Simulation summary

When KSrHfBiO6 [F-43m] ((111) plane strained biaxially by -0.75%) is calculated with GGA-PBE, the lattice constant a is 8.325 Å, the density is 7.025 g/cm³, the average nearest-neighbor distance is 2.235 Å, the shortest Sr–neighbor distance in the first coordination shell is 2.892 Å, the maximum distance from Sr to its first-shell neighbors is 3.023 Å and the strain perpendicular to the (111) plane is 0.628 %.

We ran EAM (force field) on W6Ag [Fmmm] ((100) plane strained biaxially by +1.6%) and found that its volume per atom is 17 Å³/atom.

When Mg3Cd5Te8 [Amm2] (Amm2 order with 38% unlike pairs) is calculated with GGA-PBE, the total energy with respect to the Amm2 configuration with 54% unlike-atom pairs is -0.370 meV atom⁻¹.

When 1T-HfSe2 [P-3m1] (at a pressure of 4 GPa) is calculated with B3LYP, the computed E_g is 1.2 eV. Experiment gives HfSe2 (CdI2 type, P-3m1) at ambient pressure a band gap of 1.13 eV (indirect, optical absorption).

We ran GGA-PBEsol on ordered In0.5Ga0.5Bi [P-4m2] and found that its volume per atom is 35 Å³/atom.

When GeSiN2O [Cc] is calculated with HSE06+D3(BJ)-ATM, the computed minimum direct band gap is 5.462 eV.

When ordered InP0.25As0.5Sb0.25 [R3m] ((0001) plane strained biaxially by +2%) is calculated with GGA-PBEsol, the lattice constant a is 4.431 Å, the c-axis length is 42.15 Å, the density is 5.296 g/cm³, the average nearest-neighbor distance is 2.640 Å, the shortest In–neighbor distance in the first coordination shell is 2.559 Å and the maximum distance from In to its first-shell neighbors is 2.820 Å.

We ran GGA-PBEsol on Ti2MoCN2 [Imm2] and found that its density is 6.649 g/cm³, its average nearest-neighbor distance is 2.097 Å, its lattice constant a is 3.007 Å, its b is 4.243 Å, its c-axis length is 9.071 Å and its average of the 6 shortest interatomic distances from the Mo site is 2.157 Å.

We ran PBE+D3(BJ) on NiClI [R3m] (at a pressure of 1 GPa) and found that its maximum local spin moment is 1.302 μ_B.

When ordered CdS0.25Se0.5Te0.25 [Pm] is calculated with GGA-PBE (remark: doubtful: the gap is so narrow that the bands may be inverted), the hole effective mass (harmonic mean over directions) is 0.136 mₑ.

We ran PET-OMat-S (machine-learned potential) on ordered GaSb0.75P0.25 [P-43m] ((001) plane strained biaxially by +1%) and found that its volume per atom is 28 Å³/atom.

When SbVSe4 [P-6m2] (ferromagnetic) is calculated with SCAN, the computed E_g is 0.0 eV.

We ran AM05 on ordered Na2S0.5Se0.5 [P4/mmm] ((001) plane strained biaxially by +2%) and found that its effective mass of electrons is 0.26 mₑ.

When B2 CoFe (uniaxial strain ε = -1% along [110]) is calculated with CHGNet 0.3.0 (machine-learned potential), the lowest optical phonon frequency at Γ (imaginary shown as negative) is 155.3 cm-1.

We ran HSE06 hybrid DFT on moissanite-6H (SiC) and found that its computed E_g is 3.0 eV. In the lab, it shows a band gap of 2.86 eV (α (mainly 6H), 298 K).

We ran GGA-PBE on GeO2 [C222_1] and found that its computed minimum direct band gap is 3.188 eV. As measured, GeO2 (rutile, P42/mnm) has a band gap of 4.68 eV.

When CdMnSeTe [R3m] (uniaxial strain ε = +2% along [0001]) is calculated with PET-OMat-S+D3(BJ) (machine-learned potential) (remark: not the ground state), the volume per atom is 29 Å³/atom.

When sulvanite Cu3NbS4 is calculated with GGA-PBEsol, the effective mass of electrons is 1.20 mₑ.

We ran PBE+D3(BJ) on LiAgF4 [P2_1/c] (remark: doubtful) and found that its hole effective mass (harmonic mean over directions) is 4.853 mₑ.

We ran GGA-PBEsol on W3Mo2 [Fmmm] (-2.4% biaxial strain in the (100) plane) and found that its lattice constant a is 3.206 Å, its b is 4.343 Å, its c-axis length is 21.73 Å, its density is 16.32 g/cm³, its average nearest-neighbor distance is 2.698 Å and its shortest Mo–neighbor distance in the first coordination shell is 2.697 Å.

We ran SevenNet-0+D3(BJ) (machine-learned potential) on InAlO3 [R32] (ordered R32 structure with 88% unlike-atom pairs) and found that its total energy with respect to the R32 configuration with 75% unlike-atom pairs is 22.20 meV atom⁻¹.

We ran GGA-PBE on W3Al [Pm-3n] and found that its bulk elastic modulus is 253 GPa.

When ordered TlMg0.5Zn0.5H3 [Fm-3m] is calculated with mBJ, the hole effective mass (harmonic mean over directions) is 0.516 mₑ.

When γ-Co2SiO4 (at a pressure of 8 GPa) is calculated with GGA-PBE, the volume per atom is 9 Å³/atom. When Co2SiO4 (Pnma) at ambient pressure is measured, the volume is 10.51 Å³/atom (2 K, diffraction).

We ran GGA-PBEsol on Hf2VSe6 [P-3m1] (remark: doubtful: it includes the strain energy of another functional's geometry) and found that its formation energy per atom is -1.1 eV/atom.

When Hf2AgCd [P4mm] ((001) plane strained biaxially by +1.5%) is calculated with PET-OMAD-S (machine-learned potential), the lowest optical phonon frequency at Γ (imaginary shown as negative) is 84.52 cm-1.

We ran GW (G₀W₀@PBE) on Al2SeS [P-3m1] and found that its computed E_g is 2.1 eV.

When Se5S [P1] (uniaxial strain ε = +1% along [001]) is calculated with PET-OMat-S+D3(BJ) (machine-learned potential), the volume per atom is 25 Å³/atom.

When a sheet of WMoSe4 (+1% biaxial strain in its plane) is calculated with GLLB-SC, the computed E_g is 2.0 eV.

We ran MACE-MPA-0 (machine-learned potential) on CrTi2N3 [P-3m1] (remark: without LO-TO splitting) and found that its highest optical phonon frequency at Γ is 543 cm-1.

We ran HSE06@PBE on an ultrathin sheet of GeBi2Te4 (uniaxial strain ε_yy = +1.6%, y in-plane and ⊥ shortest lattice vector) and found that its computed minimum direct band gap is 1.452 eV.

When ordered Zn0.5Cd0.5Se [P3m1] ((0001) in-plane biaxial strain of +3.6%, no out-of-plane cell relaxation) is calculated with r2SCAN meta-GGA, the computed minimum direct band gap is 1.054 eV. Experiment gives unstrained Zn0.5Cd0.5Se (alloy, F-43m) a band gap of 2.1 eV (experimental value quoted from Adachi's 2009 compilation).